DFT results

compound, symmetry, case, theory, remark, result, experiment
Cd1 Cl3 Mg2 P1, #123, -, PET-OMAD-S (machine-learned potential), -, G_Hill 32.76 GPa; isotropic Young's modulus in the Voigt–Reuss–Hill (VRH) scheme 82.71 GPa; C11 102.5 GPa; C12 24.87 GPa; C13 37.38 GPa; C33 122.3 GPa, -
Ag2 Cu1 In1, #156, -, DFT (PBE), -, density of states within about 0.2 eV of the Fermi energy 0.294 states/eV per atom; Fermi velocity averaged over the Fermi surface 10.34 10⁵ m/s, -
Bi1 O4 Sb1, #65, (001) plane strained biaxially by +0.8%, DFT-LDA, -, hole effective mass (harmonic mean over directions) 0.693 m0; ΔE vs. the undeformed cell 1.420 meV atom⁻¹; direction-averaged in-plane stress σ_ip (positive for tension) 1.978 GPa, -
Ge1 Mg1 O3 Zn1, #156, in the MgCdZnO3 lattice, SevenNet-0 (machine-learned potential), without LO-TO splitting, highest optical phonon frequency at Γ 550 1/cm, -
Co1 Ge1 W1, #189, -, BLYP, -, density of states within about 0.2 eV of the Fermi energy 1.104 states/eV per atom; spin polarisation near the Fermi level -21.22 %; highest spin magnetic moment among all atomic sites 0.631 Bohr magnetons, -
Li1 Na1 Nb1 S6 Sb1, #146, "under uniaxial strain of +4.5% in the [0001] direction, other dimensions fixed", DFT (PBE), -, theoretical smallest valence-to-conduction band gap at the same k-point 0.563 eV, -
ordered CrCl1.5I1.5, #38, -, DFT (PBE), doubtful, effective mass of electrons 1.50 m0, -
Hf5 N8 Si1, #166, 10 GPa, HSE06@PBE, -, theoretical VBM–CBM gap 2.15 eV, -
ordered In0.8Ga0.2P0.6As0.4, #160, (0001) plane strained biaxially by +2.4%, DFT (PBEsol), -, out-of-plane strain normal to (0001) -1.372 %, -
In1 O3 Sc1, #161, "(10-10) plane strained biaxially by +1%, remaining dimensions unchanged", DFT (PBEsol), without LO-TO splitting, highest optical phonon frequency at Γ 607 1/cm, -
L12-ordered Cu3Ag, -, (001) plane strained biaxially by +2%, EAM (force field), -, min. optical phonon freq. at Γ (imag. as negative) 116.1 1/cm, -
Cl1 Mn1 P1 Zn1, -, isolated sheet, r2SCAN meta-GGA, not the ground state, net magnetization 1.25 μB per atom, -
wurtzite AlAs, P63mc, -, GFN1-xTB (tight binding), -, "C44 22.06 GPa; ν_VRH 0.321; hardness (Vickers, empirical estimate) 4.142 GPa; polycrystalline longitudinal sound velocity 5.159 km s⁻¹; polycrystalline transverse sound velocity 2.652 km s⁻¹; Debye temperature from elastic wave velocities 317.0 K", "AlAs (F-43m): Poisson's ratio 0.27, longitudinal speed of sound 5.7 km/s (approximate, derived from GaAs/AlAs superlattice line frequencies with elastic model, along growth axis, Raman folded acoustic phonons); AlAs (cubic, F-43m): Debye temperature 417 K (300 K); AlAs (sphalerite, F-43m): microindentation hardness 500 kgf/mm², or 4.9 GPa (50 g load)"
Hf1 Si4 Ta1 Zr2, #47, 1.5 GPa, DFT (PBE), -, V/N 17.2 Å³ per atom, -
Ag3 P7 Pb1, #11, -, PET-OMat-S (machine-learned potential), -, formation enthalpy -0.03 eV per atom, -
Ba1 O6 Sb2, #162, -, DFT (PBE), -, lattice constant a 5.390 Å; c 5.841 Å; D_calc 5.387 g cm⁻³; average nearest-neighbor distance 2.105 Å; min. Ba–1NN distance 2.734 Å; longest center-to-vertex distance in the Ba coordination polyhedron 2.734 Å, "a = 5.304, c = 5.76 Å (lower of two quoted experimental values)"